Simulation summary

| crystal | symmetry | case | measured | method | result |
|---|---|---|---|---|---|
| LiMgPtSb | F-43m | compare: mixture | - | PBEsol against the same mixture | PBEsol energy relative to the mixture of competing phases 83 meV per atom |
| NV⁻ in diamond at (+2, +2, −1)% strain | - | - | - | VASP (PBE) | D 2620 MHz; E (ZFS) 0.309 MHz; ¹³C isotropic hyperfine constant a at the C1 site 86.9 MHz; b(¹³C) at C1 26.3 MHz |
| CaRh | Pm-3m | (221) surface | - | r2SCAN+rVV10 | specific surface energy 1.3 J/m^2 |
| Ba3O5SSc2 | P4/mmm | - | - | r²SCAN | net spin moment 0.0 μB per atom |
| antiperovskite AuORb3 | Pm-3m | - | volume 33.29 Å³/atom (diffraction) | r2SCAN+rVV10 | volume 32 A^3/atom |
| geikielite (MgO3Ti) | R-3 | - | - | r2SCAN+rVV10 | electron density-of-states effective mass 18.30 mₑ; electron effective mass in the lightest direction 4.03 mₑ; largest principal value of the conduction-band effective mass tensor 12.5 mₑ; vertical energy gap from the conduction band edge to the next band up 0.26 eV; hole density-of-states effective mass 15.20 mₑ; effective hole mass mh* along the direction of smallest mass 3.64 mₑ |
| Ga2Ni2Si | I4/mmm | - | - | r²SCAN | formation energy from the elements -0.2 eV/atom |
| CrB-type SiZr | - | (010) surface plane | - | GGA-PBE | specific surface energy 2.0 J/m^2 |
| F5H4K | P4/nbm | - | - | HSE | calculated Eg (direct) 10.02 eV |
| YNbN2 | Cm | (11-1) surface | - | GGA-PBE | specific surface energy 1.7 J/m^2 |
| Li2O4Te | C2/c | - | Li2O4Te (tetragonal, distorted inverse spinel, P4122): density 4.48 g/cm³ (measured density) | DFT-LDA | mass density 4.69 g/cm3 |
| H10K2Mg3Na2 | I4/mmm | - | - | r²SCAN | mass density 1.58 g/cm3; cohesive energy 2.20 eV/atom |
| LaSe3Y | Pnma | - | - | r²SCAN | volume 28 A^3/atom |
| CuGeLa | P6_3/mmc | - | - | r²SCAN | volume 22 A^3/atom |
| NbO4Sc | I4_1/a | - | - | r²SCAN | mass density 4.70 g/cm3; energy relative to competing phases 38 meV per atom; cohesive energy 6.96 eV/atom |
| L12 Pt3Sc | - | - | - | GGA-PBE | net spin moment 0.0 μB per atom |